Calculated properties

[TPSS] Hf₂ZrTiSi₄ (Pm), (010) plane strained biaxially by +1.6%, remaining dimensions unchanged: DOS within ~0.2 eV of EF = 0.279 states/eV per atom
[LAK] Sr2HfSnO6 (C2/m): calculated smallest direct gap = 5.299 eV
[PBEsol] ScCu₂PS₂ (I4/mmm), uniaxially strained by -3% along [100]: DOS within ~0.2 eV of EF = 0.704 states/eV per atom, strain energy per atom = 5.442 meV atom⁻¹
[PBE] Pb₂FeNbO₆ (Fm-3m), non-spin-polarized (remark: doubtful): DOS within ~0.4 eV of EF = 0.431 states/eV per atom
[SevenNet-0 (machine-learned potential)] NaAgNb2O6 (R3): volume = 12.7 Å³ per atom
[PBE] Au₂Ge₂S₅ (P-3m1): volume = 18.8 Å³ per atom
[PBE] PdAg₃Au₂Sn₂ (Pm), +1% isotropic strain within the (010) plane: d_max from Ag to its first coordination shell = 3.112 Å, lattice strain Δd/d0 of the (010) planes = -1.188 %
[MACE-MPA-0 (machine-learned potential)] zinc chromite (I4₁/amd) (remark: doubtful): lowest zone-center optical phonon frequency (negative if imaginary) = 155.7 cm^-1
[PBE] PbZnSSe (P3m1) (remark: without LO-TO splitting): ω_max(Γ) = 312 cm^-1
[PBE] tetragonal rutile tin dioxide, uniaxially strained by +1.5% along [100]: strain energy per atom = 0.742 meV atom⁻¹, stress along the uniaxial loading direction (positive for tension) = 1.371 GPa
[HSE06@PBE] GeSi₅N₈ (Pm), +0.75% isotropic strain within the (001) plane: calculated smallest direct gap = 5.549 eV
[PET-MAD-S 1.6 (machine-learned potential)] TaSnS₂ (P6₃/mmc), +1% isotropic strain within the (0001) plane: volume = 21.5 Å³ per atom; vs experimental value: unstrained TaSnS2 (P63/mmc): volume 20.49 Å³/atom (diffraction)
[PW91] GaAlN₂ (P3m1), (0001) plane strained biaxially by +1%, remaining dimensions unchanged: calculated smallest direct gap = 2.773 eV
[rSCAN] Pb₃CdSe₄ (C2/m): volume = 27.7 Å³ per atom
[r2SCAN] ScSbSeTe₂, two-dimensional crystal: calculated E_gap = 1.23 eV
[PW91] Zn₂SeTe (P3m1): hole effective mass (harmonic mean over directions) = 0.191 m_e, ΔE (vs. P-4m2 phase) = 10.20 meV atom⁻¹
[PBE0@PBE] CsPbSnI₅ (Fmmm), uniaxially strained by -0.5% along [010]: calculated smallest direct gap = 3.326 eV
[PW91] rock-salt silver chloride: volume = 21.9 Å³ per atom; vs experimental value: volume 21.33 Å³/atom (diffraction)
[LDA] calcium hexaboride (Pm-3m), uniaxially strained by -1.5% along [001]: strain energy per atom = 3.221 meV atom⁻¹, stress along the uniaxial loading direction (positive for tension) = -7.126 GPa
[PBE] ZrNbFe₄ (F-43m): a = 6.913 Å, density ρ = 8.193 g/cm³, avg. NN distance rNN = 2.580 Å
[HSE06] HfZr2TiO8 (Cmm2): calculated E_gap = 4.22 eV
[WC] CoZrSi₂ (Pmn2₁): DOS within ~0.2 eV of EF = 0.453 states/eV per atom
[SCAN] TiV₂Si₆ (C222): calculated E_gap = 0.00 eV
[r2SCAN] selenospinel CuRh₂Se₄, -1.6% isotropic strain within the (001) plane: DOS within ~0.4 eV of EF = 0.441 states/eV per atom, strain energy per atom = 4.641 meV atom⁻¹, direction-averaged in-plane stress σip (positive for tension) = -2.339 GPa